| Compound | Symmetry | Case | Method | Remark | Result | lab value |
|---|---|---|---|---|---|---|
| BaLa2ZnS5 | I4/mcm | - | r²SCAN+D4 | - | theoretical direct band gap 1.839 eV | - |
| MnHgCl2 | C2/m | - | DFT-HSE06 | doubtful: it relaxed to a cell whose proportions differ from the given one's by over 8% | theoretical Eg 2.63 eV | - |
| Ba2Ga | I4/mmm | - | DFT-HSE06 | - | N(E) within ~0.2 eV of EF 0.627 states/eV per atom; avg. Fermi velocity vF 5.173 10⁵ m/s; modulus of rigidity (Hill average) 10.46 GPa; Young's modulus E in the Hill approximation 25.39 GPa; elastic stiffness coefficient c11 36.59 GPa; elastic stiffness coefficient c12 10.54 GPa | - |
| Sr2PbO4 | P21/m | on the lattice of Sr2GeO4 | DFT-r2SCAN | without LO-TO splitting | ω_max(Γ) 745 cm⁻¹ | - |
| Cu2ZnGeS2Se2 | Fmm2 | - | B3LYP | - | theoretical Eg 1.27 eV | Cu2ZnGeS2Se2 (alloy, I-4): band gap 1.69 eV (film, external quantum efficiency edge) |
| L12 NiAu3 | Pm-3m | - | DFT-PBEsol | - | softest optical mode frequency at q = 0 (negative if unstable) 91.27 cm⁻¹ | - |
| NbCuZn | P-6m2 | on the lattice of NbIrZn | DFT-r2SCAN | - | N(E) within ~0.2 eV of EF 0.636 states/eV per atom; avg. Fermi velocity vF 3.266 10⁵ m/s; free-carrier plasma energy averaged over all directions 4.307 eV; c-axis Drude plasma frequency 6.137 eV; directionally averaged resistivity–mean free path product 11.25 10⁻¹⁶ Ω m²; product of resistivity and electron mean free path in the ab plane 21.28 10⁻¹⁶ Ω m² | - |
| K4InI3Br2 | C2/m | +3% uniaxial strain along [010], other dimensions held | DFT-PBEsol | - | strain energy 3.328 meV atom⁻¹; uniaxial stress (tension positive) 0.838 GPa | - |
| TiAl3-type VPt3 | - | +0.75% uniaxial strain along [110] | SOGGA11 | - | V/N 14.8 Å3/atom | unstrained VPt3 (I4/mmm): volume 14.58 Å³/atom (diffraction) |
| Ba4N2HBr | R-3m | +1.5% biaxial strain in the (0001) plane | DFT-HSE06 | - | theoretical direct band gap 2.038 eV | - |
| LaCu4In | Cmmm | - | PBEsol+D3(BJ) | doubtful: it includes the strain energy of another functional's geometry | E_f -0.15 eV per atom | - |
| RbNa2H3 | Immm | +1.5% uniaxial strain along [001], other dimensions held | PET-MAD-S 1.6 (machine-learned potential) | - | softest optical mode frequency at q = 0 (negative if unstable) 79.23 cm⁻¹ | - |
| TaNbV3 | Cm | at 12 GPa | SevenNet-0 (machine-learned potential) | - | softest optical mode frequency at q = 0 (negative if unstable) 94.13 cm⁻¹ | - |
| CaRu2GeAs | I4mm | - | DFT-PBEsol | without LO-TO splitting | ω_max(Γ) 287 cm⁻¹ | - |
| MgZnCd2Te4 | Cm | +1.5% biaxial strain in the (010) plane | DFT-PBEsol | - | V/N 32.8 Å3/atom | - |
| quaternary Heusler VFeCoSi | - | - | DFT-r2SCAN | - | V/N 11.2 Å3/atom | - |
| CsRbNa2ZrTiO6 | Amm2 | - | MACE-MPA-0 (machine-learned potential) | - | E_f -2.56 eV per atom | - |
| TeAsCl | P63mc | -1.2% uniaxial strain along [1-100] | HSE06+D3 | - | a-axis length 3.837 Å; unit-cell parameter c 12.43 Å; density 4.949 g/cm³; mean NN distance 2.735 Å; minimum first-shell coordination distance d_min of Te 2.726 Å; longest Te–X distance (X = first-shell neighbor) 2.736 Å | - |
| RhAuCuZn | Pmmm | - | rev-vdW-DF2 | - | V/N 14.2 Å3/atom | - |
| Sr2ScSbO6 | Fm-3m | - | vdW-DF3-opt1 | - | max. Γ phonon freq. (computed cell) 809.9 cm⁻¹; Poisson's ratio νH in the Hill approximation 0.239; longitudinal acoustic velocity (polycrystalline average) 7.195 km/s; S-wave velocity of the polycrystalline material 4.215 km/s; Debye characteristic temperature from elastic data 590.4 K | - |
| VPd2Au | P4/mmm | - | DFT-r2SCAN | - | E_f -0.21 eV per atom | - |
| Ba3Hf2PbO9 | P-3m1 | - | r²SCAN+rVV10 | doubtful | effective mass of electrons 0.65 m_0 | - |
| Sc2PN | P4/mmm | - | optB88-vdW | - | V/N 15.2 Å3/atom | - |
| MgO | - | +1% uniaxial strain along [001] | DFT (LDA) | - | V/N 9.1 Å3/atom | unstrained MgO (Fm-3m): volume 9.34 Å³/atom (diffraction) |